Ni31Ge6Si6 (space group P3, No. 143) was studied in r2SCAN, where its formation energy from the elements equals -0.35 eV/atom.
Within r2SCAN, Nd4O4Se3 (space group Amm2, No. 38) is found to have a formation energy from the elements of -3.04 eV/atom.
Within r2SCAN+rVV10, CaThIr (space group Pnma, No. 62) is found to have a formation energy from the elements of -0.60 eV/atom.
Within r2SCAN, YPt6B2 (space group R-3m, No. 166) is found to have a formation energy from the elements of -0.71 eV/atom.
CsYRu4As4 (space group P4/mmm, No. 123) was studied in PBE, where its formation energy from the elements equals -0.55 eV/atom.
HfPdAg (space group I4mm) was studied in r2SCAN, where its formation energy from the elements equals -0.48 eV/atom.
Within r2SCAN, CaZrN2 (space group R-3m, No. 166) is found to have a formation energy from the elements of -1.77 eV/atom.
USb2 (space group P4/nmm, No. 129) was studied in r2SCAN, where its formation energy from the elements equals -0.55 eV/atom. As measured, USb2 (P4/nmm) has a formation enthalpy of -176 kJ/mol (298 K).
CsCl-type ScZn was studied in PBE, where its formation energy from the elements equals -0.38 eV/atom. Experimentally, ScZn (Pm-3m) has a formation enthalpy of -83 kJ/mol (298 K, high-temperature direct synthesis calorimetry).
Ta6CN2 (space group P-31m, No. 162) was studied in r2SCAN, where its formation energy from the elements equals -0.91 eV/atom.
Within r2SCAN+rVV10, CsAu4InS4 (space group P42/nmc, No. 137) is found to have a formation energy from the elements of -0.46 eV/atom.
Within r2SCAN+U, cubic perovskite SrCoO3 (space group Pm-3m, No. 221) is found to have a formation energy from the elements of -1.86 eV/atom.
ScNiB4 (space group Cmmm, No. 65) was studied in r2SCAN, where its formation energy from the elements equals -0.60 eV/atom.
Mg3Al (space group Fm-3m) was studied in PBEsol, where its formation energy from the elements equals 0.05 eV/atom.
Within r2SCAN, ZnSc2O4 (space group Fd-3m, No. 227) is found to have a formation energy from the elements of -3.18 eV/atom.
Ba3Cu2Au2 (space group Immm, No. 71) was studied in PBE, where its formation energy from the elements equals -0.43 eV/atom.
Within r2SCAN+rVV10, InCrO4Cl (space group P4/n) is found to have a formation energy from the elements of -1.72 eV/atom.
HfNi2Si2 (space group I4/mmm, No. 139) was studied in r2SCAN, where its formation energy from the elements equals -0.78 eV/atom.
Within r2SCAN, Ca2Zr5N8 (space group C2/m, No. 12) is found to have a formation energy from the elements of -1.65 eV/atom.
Within r2SCAN, Cs5GdO4 (space group P21/m, No. 11) is found to have a formation energy from the elements of -1.80 eV/atom.
rutile-type TaO2 was studied in r2SCAN, where its formation energy from the elements equals -2.81 eV/atom.
sulvanite-type Cu3TaSe4 (space group P-43m, No. 215) was studied in r2SCAN, where its formation energy from the elements equals -0.60 eV/atom.
Within r2SCAN, PbGaF7 (space group Imma, No. 74) is found to have a formation energy from the elements of -2.40 eV/atom.
Within r2SCAN+rVV10, Hg2ScTaO6 (space group R-3) is found to have a formation energy from the elements of -2.25 eV/atom.